Simulation summary

Formula	Space group	System	Method	Volume per atom [Å³ per atom]	observed
CsInI2	R-3m	-	DFT (LDA)	45	-
SrCa3Ag6Ga2	R3m	-	DFT (PBEsol)	21	-
Al4PAs2Sb	P-4m2	-	hybrid DFT (HSE06)	24	-
iridium gallium germanide (IrGaGe)	F-43m	-	SCAN	17	-
barium zinc tungsten selenide (Ba2ZnWSe6)	Fm-3m	-	DFT (PBEsol)	25	-
Cu-Pt compound CuPt	P4/nmm	-	EAM (force field)	13	-
Rh-Ni-Zn compound RhNiZn2	P4/mmm	-	DFT (r2SCAN)	13	-
scandium gold oxide (ScAuO2)	R-3m	(0001) in-plane biaxial strain of +2%	SCAN+rVV10	14	-
aluminum gallium selenide (AlGaSe3)	Cc	-	rMS-RPBEl	29	-
Hg6SSe2Te3	Pm	-	HISS	31	-
barium thioaluminate	Cccm	-	vdW-DF2	28	-
CsRb2NbSe3Te	Cm	ε_[010] = +3%, uniaxial	HISS	40	-
platinum silicide	P4/nmm	-	DFT (LDA)	14	PtSi (Pnma): volume = 14.79 Å³/atom (diffraction)
tungsten oxytetrachloride	I4	-	vdW-DF2	25	volume = 23.94 Å³/atom (diffraction)
Hf-Cu-Ni-Al compound HfCuNiAl	F-43m	-	DFT (r2SCAN)	14	-
SbGaO3	Pcca	-	HSEsol+SOC	13	-
sodium titanium oxide (Na2TiO3)	C2/c	-	r²SCAN+D3(BJ)	13	-
rock-salt hafnium nitride	Fm-3m	-	DFT (PBEsol)	11	volume = 11.53 Å³/atom (diffraction)
tin germanide (SnGe)	C2/m	at a pressure of 6 GPa	HSEsol	26	-
tetragonal silicon disulfide	I-42d	(100) in-plane biaxial strain of -1.6%	SG4	21	unstrained SiS2 (I-42d): volume = 21.34 Å³/atom (diffraction)
alpha-O	C2/m	at 3 GPa	DFT (LDA)	12	-
Cd2OSe	Fdd2	-	DFT (r2SCAN)	22	-
zirconium aluminum silicide (ZrAl2Si)	I4/mmm	-	MS1	17	-
lithium silver gallium telluride (LiAgGa2Te4)	I-4	-	MACE-MPA-0 (machine-learned potential)	31	-